Calculated properties

| Compound | Symmetry | Case | Functional | Remark | Computed energy band gap [eV] | experimental value |
|---|---|---|---|---|---|---|
| AgBa2Sb | R3m | - | sX-LDA | - | 0.7 | - |
| Ge3Si6C | Cm | ε_[001] = -3%, uniaxial | HISS | - | 0.9 | - |
| ZrYSb | P4/nmm | - | HSE12s | - | 0.0 | - |
| Cs2SiH6 | Fm-3m | - | B3LYP | - | 4.0 | - |
| platinum monogermanide | Imm2 | lattice parameters set to SnGe values | HSE06 | - | 0.0 | unstrained PtGe (Pnma): band gap 0 eV (a metal, no gap) |
| KLaZr2O6 | Imm2 | - | PBEsol+U | - | 3.6 | - |
| Hf2Se3Te | Cm | at 2 GPa | r2SCAN+D3(BJ) | doubtful: the gap is so narrow that the bands may be crossed or inverted | 0.0 | - |
| GaAgNi2 | I4/mmm | - | HSE06 | - | 0.0 | - |
| epsilon-FeSi | P213 | +3% biaxial strain in the (001) plane, other dimensions held | HSE12 | doubtful: the k-points may have missed a band edge, or a crossing of bands | 1.9 | unstrained FeSi (B20 cubic chiral, P213): band gap 0.06 eV (single crystal, electrical resistivity) |
| TiHfN2O | I4mm | - | HSE06 | - | 2.2 | - |
| Ga5Al2SbAs6 | R3m | - | HSE06 | - | 0.6 | - |
| V5Fe | Cmmm | - | LDA | - | 0.0 | - |
| SiGeN2O | P1 | +1.5% biaxial strain in the (001) plane, other dimensions held | r2SCAN | - | 3.9 | - |
| MgCd2Hg2Se5 | Imm2 | on the lattice of MgCd2Hg2S5 | HSE06 | - | 1.3 | - |
| PtRuMoNb | Pmmm | - | HSE06 | - | 0.0 | - |
| Ta4Ge3Sn | Pm | - | optB88-vdW | - | 0.0 | - |
| Al3InP2As2 | R3m | +2% (0001) biaxial strain | r2SCAN | - | 1.8 | - |
| rock-salt SrSe | Fm-3m | -1.2% biaxial strain in the (001) plane | PBEsol+D3 | - | 2.1 | unstrained SrSe (NaCl structure, Fm-3m): band gap 3.81 eV (2 K, indirect, X-Gamma) |
| TiAg3LiSe2S2 | Cmm2 | - | HSE06 | - | 2.2 | - |
| Zn2HgSe2Te | Cm | +0.75% shear strain between [100] and [010] | HSE06 | - | 0.3 | - |
| SrLi2I4 | C2/m | - | evGW0@r2SCAN | - | 6.6 | - |
| CdHg4Se3Te2 | Imm2 | +0.8% biaxial strain in the (001) plane | SOGGA | - | 0.0 | - |
| Cs2O8IBr | I-4m2 | +1.5% (001) biaxial strain | HSE06 | - | 4.6 | - |
| AlGa2N2Sb | P3m1 | - | PBEsol | - | 0.0 | - |
| K4Se3S | P3m1 | - | PBE0 | - | 2.8 | - |
| PbHgCs2S4 | C2 | - | HSE06 | - | 2.1 | - |
| TaVCN | P31m | - | LDA | - | 0.0 | - |
| GaAgY2 | Amm2 | - | SCAN | - | 0.0 | - |
| Ca2SrSe3 | P-3m1 | - | DSH | - | 3.5 | - |
| magnesium antimonate | C2/m | - | HISS+SOC | - | 4.6 | MgSb2O6 (P42/mnm): optical gap 4.05 eV (the middle of three measurements from 3.86 to 4.3 eV, at an unstated temperature) |
| LiNaS | P42/mmc | - | HSE06 | - | 4.1 | - |
| Ga2In2PSb3 | Cm | - | PBEsol | - | 0.0 | - |